Calculations on VNb2WSe8 in Pmm2 with rVV10 yield a volume of 22.2 Å3/atom.
With PBEsol, we obtain for LiAgGe2 in P-6m2 a volume of 32.0 Å3/atom.
With r2SCAN, we obtain for Ba4SbTe2Cl in I4/mmm a volume of 42.5 Å3/atom.
With SevenNet-0 (machine-learned potential), we obtain for BaSrSbBr in R3m a volume of 40.3 Å3/atom.
Calculations on Ga3Al2AsNP3 in C222_1 (+1.5% biaxial strain in the (001) plane) with GFN1-xTB (tight binding) yield a volume of 20.2 Å3/atom.
Calculations on ordered In0.75Al0.25P0.5Sb0.5 in Amm2 (-1% uniaxial strain along [100]) with PET-OMAD-S (machine-learned potential) yield a volume of 28.2 Å3/atom.
Calculations on Ta8Nb2VMo in I4/mmm with r2SCAN yield a volume of 17.5 Å3/atom.
With r2SCAN, we obtain for Sc3PtNi2 in P4/mmm a volume of 16.3 Å3/atom.
With r2SCAN+rVV10+SOC, we obtain for C2H4O2SSe in Pc a volume of 11.4 Å3/atom. Measurements on it find a volume of 11.87 Å³/atom (173 K, diffraction).
Calculations on Rh3Ga in Fm-3m with LDA (remark: doubtful) yield a volume of 13.6 Å3/atom.
With PBEsol, we obtain for CsTaBr6 in R-3 a volume of 37.2 Å3/atom.
With PET-OMat-S (machine-learned potential), we obtain for Sr2La2ZnW2O12 in R-3m a volume of 13.3 Å3/atom.
With r2SCAN+rVV10, we obtain for CrSn2 in Fddd a volume of 18.7 Å3/atom. Measurements on CrSn2 (Fddd) find a volume of 19.60 Å³/atom (diffraction).
With SevenNet-0 (machine-learned potential), we obtain for ZnCuAl4O8 in F-43m (at 8 GPa) a volume of 9.4 Å3/atom.
With HSE03, we obtain for Ag5Pd3 in P2/m a volume of 16.6 Å3/atom.
With HSE06, we obtain for Be2Zn5S7 in R3m a volume of 18.3 Å3/atom.